CBrF3 (P21/c): theory against experiment

Volume. Calculations give 16.76 Å³/atom with r²SCAN+rVV10. Experiment gives 17.63 Å³/atom (2 K, diffraction).